First-principles data

* Cu4SiGeO8 in I-4m2, tetragonal: vdW-DF-cx theoretical bandgap energy 0.00 eV
* AlBN2(11-20) surface in P3m1, trigonal, 4.3 Å thick film: PBE0@PBE theoretical bandgap energy 3.92 eV
* zirconium rhodium bismuth antimonide (Zr2Rh2BiSb) in R3m, rhombohedral, (11-20)-oriented surface, 9.0 Å thick film: HSE06@PBE theoretical bandgap energy 0.50 eV
* Mg2SSe in R3m, rhombohedral: HSE06@PBE theoretical bandgap energy 3.79 eV
* cesium rubidium lanthanum silicide (CsRbLa2Si8) in C2, monoclinic: r²SCAN theoretical bandgap energy 0.00 eV
* alpha-cristobalite silicon(IV) oxide(001) surface in P4_12_12, tetragonal, 7.0 Å thick film: HSE06@PBE theoretical bandgap energy 5.48 eV; vs measured: bulk SiO2 (quartz, P3121): band gap = 9.0 eV (approximate)
* AlSb in F-43m, (110) surface, 4.4 Å film: RPBE+D3 theoretical bandgap energy 1.42 eV; vs measured: bulk AlSb (F-43m): band gap = 1.6 eV
* Ge2N2O, (110)-cut slab, ~9 Å thick, outermost N replaced by Sb: PBE+D3(BJ) theoretical bandgap energy 0.43 eV
* Cd2Hg2S3Se(11-20) surface in P3m1, trigonal, 10.7 Å thick film: PBE theoretical bandgap energy 1.24 eV
* GeSiO4 in P2/c, monoclinic: PBEsol theoretical bandgap energy 3.42 eV
* ZnTe (zinc telluride) in F-43m, cubic: r2SCANh theoretical bandgap energy 2.49 eV; vs measured: band gap = 2.3 eV (bulk)
* beta-gallium monoselenide in P6_3/mmc, hexagonal: LDA (VWN) theoretical bandgap energy 0.63 eV; vs measured: band gap = 1.98 eV (295 K, optical absorption)
* NbS2 (niobium(IV) sulfide) in I4_1/amd, tetragonal: r²SCAN theoretical bandgap energy 0.00 eV; vs measured: NbS2 (P63/mmc): band gap = 0 eV (a metal, no gap)
* LaYO3 (lanthanum yttriate) in P-3m1, trigonal: HSE06 theoretical bandgap energy 5.14 eV
* Ta3TiZn2Si2 in Fmm2: AM05 theoretical bandgap energy 0.00 eV
* iridium nickel silicide (Ir2NiSi6) in Immm, orthorhombic, (100)-oriented surface, 5.9 Å thick film: RPBE theoretical bandgap energy 0.00 eV
* tantalum vanadium oxide (TaVO5) in P2_1/m, monoclinic, (010)-oriented surface, 3.7 Å thick film: rSCAN theoretical bandgap energy 2.10 eV
* Si5C3 in P-43m, cubic: HSE06 theoretical bandgap energy 0.00 eV
* CuGaI4 in C2/m, sheet, 2 layers: r²SCAN theoretical bandgap energy 0.00 eV
* In5P3Sb2(11-20) surface in R3m, rhombohedral, 6.5 Å thick film: PBE+D3(BJ) theoretical bandgap energy 0.54 eV
* cesium aluminum sulfide (CsAlS2) in C2/c, monoclinic: LDA theoretical bandgap energy 3.45 eV
* CdZnSeTe(11-20) surface in P3m1, trigonal, 6.5 Å thick film: HSE06@PBE theoretical bandgap energy 2.51 eV
* strontium titanium tin oxide (Sr2TiSnO6) in I4/m, tetragonal, (100)-oriented surface, 11.2 Å thick film: SCAN theoretical bandgap energy 3.07 eV
* CsNaCl2 in R-3m, (11-20) surface, 4.4 Å film: SCAN theoretical bandgap energy 5.30 eV